Computed values

Sr2Zn2I (space group P-6m2) was studied in r2SCAN+rVV10, where its volume equals 30.7 Å³/atom.
Nb<sub>4</sub>Ba<sub>5</sub>O<sub>15</sub> (space group P-3m1) was studied in r2SCAN+rVV10, where its volume equals 14.2 Å³/atom. As measured, it has a volume of 14.28 Å³/atom (298 K, diffraction).
Pd4HgIn3 (space group Im-3m) was studied in DFT (PBEsol), where its volume equals 17.1 Å³/atom.
half-Heusler IrNbGe (space group F-43m) was studied in r2SCAN meta-GGA, where its volume equals 17.9 Å³/atom. Experimentally, IrNbGe (Pnma) has a volume of 15.52 Å³/atom (diffraction).
Ir<sub>2</sub>ThB<sub>2</sub>C (space group I4/mmm) was studied in r2SCAN meta-GGA, where its volume equals 12.9 Å³/atom.
Within r2SCAN+rVV10, SrCoB (space group P4/nmm) is found to have a volume of 19.2 Å³/atom.
Within r2SCAN meta-GGA, Y2H3O (space group P-4m2) is found to have a volume of 12.3 Å³/atom.
Ti<sub>2</sub>HoNaO<sub>6</sub> (space group Pbcm) was studied in r2SCAN meta-GGA, where its volume equals 11.0 Å³/atom.
Within r2SCAN meta-GGA, ZrScCN (space group P4/mmm) is found to have a volume of 12.3 Å³/atom.
Ni<sub>4</sub>Ge<sub>3</sub>P<sub>9</sub> (space group Cm) (no spin) was studied in r2SCAN meta-GGA, where its volume equals 15.4 Å³/atom.
InPt<sub>5</sub>P (space group P4/mmm) was studied in r2SCAN meta-GGA, where its volume equals 15.8 Å³/atom.
Be<sub>3</sub>Li<sub>2</sub>K<sub>2</sub>F<sub>10</sub> (space group P2<sub>1</sub>2<sub>1</sub>2) was studied in r2SCAN+rVV10, where its volume equals 15.8 Å³/atom.
Within HSE06 hybrid DFT, MgSbAsO6 (space group P312) is found to have a volume of 10.8 Å³/atom.
Within optB86b-vdW, PbTlTe<sub>2</sub>Cl<sub>2</sub> (space group P4mm) is found to have a volume of 30.1 Å³/atom.
Within r2SCAN+rVV10, KHSe (space group R3m) is found to have a volume of 24.9 Å³/atom.
Within r2SCAN meta-GGA, AcNiSi3 (space group I4mm) is found to have a volume of 18.0 Å³/atom.
monoclinic lithium indium chloride was studied in r2SCAN+rVV10, where its volume equals 20.4 Å³/atom.
Within r2SCAN meta-GGA, HgPb3 (space group Pm-3m) is found to have a volume of 29.4 Å³/atom.
As5Te7I (space group Cm) was studied in r2SCAN+D4, where its volume equals 30.8 Å³/atom.
Within r2SCAN meta-GGA, stannite SnBeCu<sub>2</sub>S<sub>4</sub> is found to have a volume of 18.3 Å³/atom.
Within r2SCAN meta-GGA, Al<sub>3</sub>Tl<sub>4</sub>Ge<sub>3</sub>O<sub>12</sub>Cl (space group P6<sub>3</sub>) is found to have a volume of 17.9 Å³/atom.
Within r2SCAN meta-GGA, Mo<sub>2</sub>Ho<sub>2</sub>C<sub>3</sub> (space group C2/m) is found to have a volume of 14.7 Å³/atom. When Mo2Ho2C3 (C2/m) is measured, the volume is 14.50 Å³/atom (diffraction).
CaSiP2 (space group I-42d) was studied in r2SCAN meta-GGA, where its volume equals 21.6 Å³/atom.
Within DFT (PBEsol), Al<sub>3</sub>Ga<sub>2</sub>Au (space group Cmcm) is found to have a volume of 17.8 Å³/atom.